titanium orthosilicate(100) slab [Cmmm, no. 65], d_slab = 15.6 Å
functional: PBE
conduction band minimum below the vacuum level: 6.52 eV

rock-salt lanthanum monoarsenide(001) slab, d_slab = 6.2 Å
functional: r2SCAN
conduction band minimum below the vacuum level: 3.38 eV

KCaCO3F [P-6m2], (11-20) surface, 12.9 Å film
functional: PBE
conduction band minimum below the vacuum level: 1.75 eV

In4GaAs4Sb [R3m], (11-20) surface, 8.6 Å film
functional: PBE
conduction band minimum below the vacuum level: 3.93 eV

Hf2TiS6 [C2/m], sheet, 1 layer
functional: r2SCAN+D3(BJ)
conduction band minimum below the vacuum level: 5.60 eV

ScVAs2Br2 [Pm], sheet, 1 layer
functional: r2SCAN
remark: doubtful
conduction band minimum below the vacuum level: 4.50 eV

vanadyl molybdate [P4/n, no. 85], nanosheet, 1 layer thick
functional: rVV10
conduction band minimum below the vacuum level: 5.82 eV

mercury(II) telluride(10-10) slab [P3_221, no. 154], d_slab = 5.2 Å
functional: PBEsol
conduction band minimum below the vacuum level: 4.14 eV
expt.: HgTe (F-43m): electron affinity 5.5 eV

wurtzite indium monoarsenide(10-10) slab, d_slab = 14.9 Å
functional: HSE06
conduction band minimum below the vacuum level: 4.16 eV
expt.: InAs (F-43m): electron affinity 4.9 eV

Nb2S5(010) slab [Pmmn, no. 59], d_slab = 7.5 Å
functional: HSE06
remark: doubtful: the step to a band edge, which was taken from another method's bands, may not hold here
conduction band minimum below the vacuum level: 5.52 eV

Ag2HgSiTe4 [I-42m], (100) surface, 6.3 Å film
functional: PBEsol
conduction band minimum below the vacuum level: 4.13 eV

Mo2WS3Se3 [Cm, no. 8], nanosheet, 2-layer slab
functional: HSEsol
remark: doubtful
conduction band minimum below the vacuum level: 3.41 eV